MACE-MPA-0 (machine-learned potential) run on InGa4Sb5 [R3m] finished: formation enthalpy = -0.1 eV/atom
DFT (PBEsol) run on SnS2, sheet, on the lattice of WS2 finished: density of states N(E) averaged over approximately E_F ± 0.2 eV = 0.519 states/eV per atom
MACE-MPA-0+D3(BJ) (machine-learned potential) run on orthorhombic lanthanum gallate (LaGaO₃) [Imma, #74], +0.75% [001] uniaxial strain finished: volume per atom = 12 Å3/atom [experiment: unstrained LaGaO3 (Pnma): volume 11.78 Å³/atom (diffraction)]
DFT (r2SCAN) run on orthorhombic Ta₂S₅ [Pbam, #55], under 3 GPa finished: enthalpy relative to the Cmmm phase = -108.3 meV/atom
MACE-MPA-0 (machine-learned potential) run on monoclinic CoPdSi₂ [P2₁, #4], (001) biaxial strain, ε = +1% finished: volume per atom = 12 Å3/atom
DFT (LDA) run on orthorhombic Nb₄CN₃ [Cmm2, #35] finished: volume per atom = 11 Å3/atom
PET-OMAD-S (machine-learned potential) run on monoclinic ordered In₀.₅Sc₀.₅N [Cm, #8] finished: volume per atom = 15 Å3/atom
DFT (PBEsol) run on wurtzite CdS [P63mc] finished: volume per atom = 25 Å3/atom [experiment: volume 25.12 Å³/atom (diffraction)]
DFT (r2SCAN) run on hcp gold (remark: doubtful) finished: density of states N(E) averaged over approximately E_F ± 0.2 eV = 0.290 states/eV per atom
DFT (r2SCAN) run on rhombohedral ordered Hf₀.₅Ti₀.₅O [R-3m, #166], under 15 GPa finished: density of states N(E) averaged over approximately E_F ± 0.2 eV = 0.553 states/eV per atom, avg. Fermi velocity v_F = 4.333 10⁵ m/s
optB88-vdW run on palladium (Pd) finished: volume per atom = 15 Å3/atom [experiment: volume 14.75 Å³/atom (diffraction)]
PET-OMat-S (machine-learned potential) run on rhombohedral Nb₃VWC₅ [R3m, #160] finished: formation enthalpy = -0.3 eV/atom
MACE-MPA-0 (machine-learned potential) run on orthorhombic Zr₃TaTi₄Si₈ [Pmm2, #25] finished: volume per atom = 16 Å3/atom
rev-vdW-DF2 run on rhombohedral Al₂Ga₃N₃Sb₂ [R3m, #160] finished: calculated density = 5.280 g/cm3, average nearest-neighbor distance = 2.087 Å, lattice constant a = 3.170 Å, c lattice constant = 59.49 Å, mean first-shell distance at the Sb site = 2.715 Å
DFT (PBEsol) run on hexagonal niobium nitride (NbN) [P6₃mc, #186] finished: volume per atom = 13 Å3/atom [experiment: NbN (Fm-3m): volume 10.47 Å³/atom (diffraction)]
DFT (PBEsol) run on orthorhombic Pb₂ZrSnO₆ [Amm2, #38] finished: volume per atom = 14 Å3/atom
optB88-vdW run on monoclinic W₄Mo₂Ir₃Ag₃ [Pm, #6] finished: calculated energy gap = 0.0 eV
r2SCAN+rVV10 run on monoclinic ordered WGe₀.₅Si₁.₅ [Pm, #6] finished: density of states N(E) averaged over approximately E_F ± 0.4 eV = 0.121 states/eV per atom
PET-OMat-S (machine-learned potential) run on rocksalt zinc telluride finished: volume per atom = 24 Å3/atom [experiment: ZnTe (F-43m): volume 28.22 Å³/atom (diffraction)]
mBJ run on monoclinic ordered Mg₀.₄Zn₀.₆O [Cm, #8], [100] axis strained by +1.5%, remaining dimensions unchanged finished: calculated E_g (direct) = 3.369 eV [experiment: Mg0.4Zn0.6O (alloy, wurtzite, P63mc): optical gap 4.35 eV (film, 298 K, direct-gap plot, excitonic edge, barrier layer, optical transmittance)]
DFT (PBE) run on SrV2As2 [P-3m1], on the lattice of SrMn2As2 finished: density of states N(E) averaged over approximately E_F ± 0.2 eV = 0.650 states/eV per atom, largest atomic spin magnetic moment = 1.680 Bohr magnetons
PET-OMat-S (machine-learned potential) run on trigonal FeNi₅ [P-3m1, #164], under 2 GPa finished: volume per atom = 11 Å3/atom
PET-OMat-S (machine-learned potential) run on SnPb2SeTe2 [P3m1] (remark: doubtful: it includes the strain energy of another functional's geometry) finished: formation enthalpy = -0.4 eV/atom
DFT (PBE) run on OsNi2Si [Fm-3m] finished: volume per atom = 12 Å3/atom
DFT (PBE) run on wurtzite zinc sulfide [P6₃mc, #186], +0.5% [0001] uniaxial strain (remark: without LO-TO splitting) finished: top zone-centre optical mode = 319 1/cm [experiment: unstrained ZnS (F-43m): highest zone-centre phonon 277 cm⁻¹ (Raman scattering at room temperature)]
DFT (PBE) run on rocksalt lithium chloride [Fm-3m, #225], +1.6% [001] uniaxial strain finished: lowest ω_opt(Γ) (< 0 if imaginary) = 127.2 1/cm, ⟨ε_∞⟩ = 2.938, n_∞ (orientational average) = 1.714, optical birefringence (extraordinary minus ordinary) = 0.000 [experiment: unstrained LiCl (Fm-3m): electronic permittivity 2.8 (from n squared), refractive index 1.662 (at 589 nm, 298 K)]
DFT (r2SCAN) run on WSSe, freestanding sheet, uniaxially strained by +1.5% along a shortest lattice vector, transverse dimensions unchanged (remark: doubtful) finished: E_vac − E_CBM = 3.4 eV
DFT (PBE) run on fcc ruthenium finished: K_0 = 309 GPa [experiment: Ru (P63/mmc): bulk modulus 320.8 GPa (300 K)]
DFT (PBE) run on trigonal PtNiSi [P3m1, #156] finished: density of states N(E) averaged over approximately E_F ± 0.2 eV = 0.399 states/eV per atom, free-carrier plasma energy averaged over all directions = 5.162 eV, Drude plasma frequency for light polarized in the basal plane = 5.284 eV, Drude ħω_p (c-axis component) = 4.910 eV, mean ρ_0 × λ over crystal directions = 11.78 10⁻¹⁶ Ω m², ρ_0λ within the basal plane = 11.92 10⁻¹⁶ Ω m²
PET-OMat-S (machine-learned potential) run on hexagonal Cd₃Y₂Pb₃ [P-6m2, #187] finished: K_0 = 42 GPa
PET-OMAD-S (machine-learned potential) run on orthorhombic Si₃Ge₂Sn [Imm2, #44] finished: volume per atom = 23 Å3/atom
DFT (LDA) run on ScIn2GaO6 [R3], -1.6% uniaxial strain along [11-20] finished: lattice constant a = 5.295 Å, c lattice constant = 14.15 Å, calculated density = 6.457 g/cm3, average nearest-neighbor distance = 2.007 Å, min. In–1NN distance = 2.082 Å, longest In–X distance (X = first-shell neighbor) = 2.274 Å